We ran PBEsol on Al4NiCo2Mn [Pmmm] (Pmmm atomic arrangement) and found that its net magnetic moment μ is 0.11 μB/atom.
When Pd2CoFe2 [I4mm] (constrained to the Fe2CoNi2 lattice) is calculated with LDA, the net magnetic moment μ is 1.40 μB/atom.
When FePt [P-6m2] is calculated with SCAN, the net magnetic moment μ is 1.63 μB/atom. Measurements on FePt (P4/mmm) find a saturation moment per atom of 1.7 μB (magnetization).
When MnFePd3Ni3 [P-4m2] (+1% biaxial strain in the (001) plane, other dimensions held) is calculated with PBEsol, the net magnetic moment μ is 1.22 μB/atom.
When TiZrNbO6 [P3m1] is calculated with PBE, the net magnetic moment μ is 0.11 μB/atom.
When Tl3Hg6Ni13 [P-3m1] is calculated with PBE, the net magnetic moment μ is 0.00 μB/atom.
When Ti3Co3Ge2Si [P-62m] is calculated with r²SCAN, the net magnetic moment μ is 0.12 μB/atom.
When SrCo2Sn2O8 [P1] is calculated with r²SCAN, the net magnetic moment μ is 0.61 μB/atom.
When VO [I4/mmm] (under 8 GPa pressure) is calculated with RPBE, the net magnetic moment μ is 0.00 μB/atom.
When Fe6PtAu [P4/mmm] is calculated with PBEsol, the net magnetic moment μ is 2.02 μB/atom.
When RhCo3 [P-6m2] is calculated with r²SCAN, the net magnetic moment μ is 1.54 μB/atom.
We ran r²SCAN on Cs2TlVF6 [R-3m] and found that its net magnetic moment μ is 0.20 μB/atom.
We ran PBE on orthorhombic CrVO4 [Cmcm] (-1.5% uniaxial strain along [001], other dimensions held) and found that its net magnetic moment μ is 0.50 μB/atom.
We ran r²SCAN on Tl2CrF5 [Cmcm] and found that its net magnetic moment μ is 0.00 μB/atom.
When FeAgLa4O8 [Cmmm] is calculated with r²SCAN, the net magnetic moment μ is 0.00 μB/atom.
We ran LDA on CoLa2P2Se [P-6m2] and found that its net magnetic moment μ is 0.50 μB/atom.